With HSEsol, we obtain for the (11-20) surface of Al4PAs2Sb (R3m) (10.2 Å film) a CBM depth below vacuum of 4.40 eV. With PW91, we obtain for ordered Mg<sub>0.25</sub>Zn<sub>0.75</sub>O(0 1 0) (#38) (d<sub>slab</sub> = 7.9 Å) a CBM depth below vacuum of 5.83 eV. With DFT (LDA), we obtain for a free-standing 2D crystal of CrBr<sub>3</sub> (chromic bromide) (#148) (1 monolayer) a CBM depth below vacuum of 4.57 eV. Calculations on the (0 0 1) face of MgSiO<sub>3</sub> (magnesium metasilicate) (#12) (d<sub>slab</sub> = 22.2 Å) with DFT (PBE) yield a CBM depth below vacuum of 3.34 eV. Calculations on GaAlS<sub>3</sub>(1 0 0) (#12) (d<sub>slab</sub> = 7.6 Å) with HSE06@PBE yield a CBM depth below vacuum of 4.40 eV. Calculations on a free-standing 2D crystal of SnBiSbTe<sub>4</sub> (#160) (1 monolayer) with DFT (r2SCAN) (remark: doubtful) yield a CBM depth below vacuum of 4.24 eV. With DFT (PBE), we obtain for ordered BiSbTe<sub>2.5</sub>Se<sub>0.5</sub>(0 1 0) (#8) (d<sub>slab</sub> = 4.3 Å) a CBM depth below vacuum of 3.48 eV. In the lab, GeS (Pnma) shows an electron affinity of 4.11 eV (photoemission ionisation energy minus band gap). With rev-vdW-DF2, we obtain for a free-standing 2D crystal of orthorhombic germanium(II) sulfide (#62) (2-layer) a CBM depth below vacuum of 3.70 eV. With HSE06@PBE, we obtain for a film, in (101) orientation, of ZrO<sub>2</sub> (zirconium oxide) (~15 Å thick, outermost O replaced by Se) a CBM depth below vacuum of 3.94 eV. Calculations on a free-standing 2D crystal of ordered GeS<sub>0.5</sub>Se<sub>0.5</sub> (#11) (3-layer) with MS2 yield a CBM depth below vacuum of 3.60 eV. Calculations on a sheet of MoSeTe (P63mc) (2 layers) with MS2 (remark: doubtful) yield a CBM depth below vacuum of 4.99 eV. Calculations on ZrSnS<sub>4</sub>(1 1 0) (#74) (d<sub>slab</sub> = 7.6 Å) with DFT (PBE) yield a CBM depth below vacuum of 5.45 eV.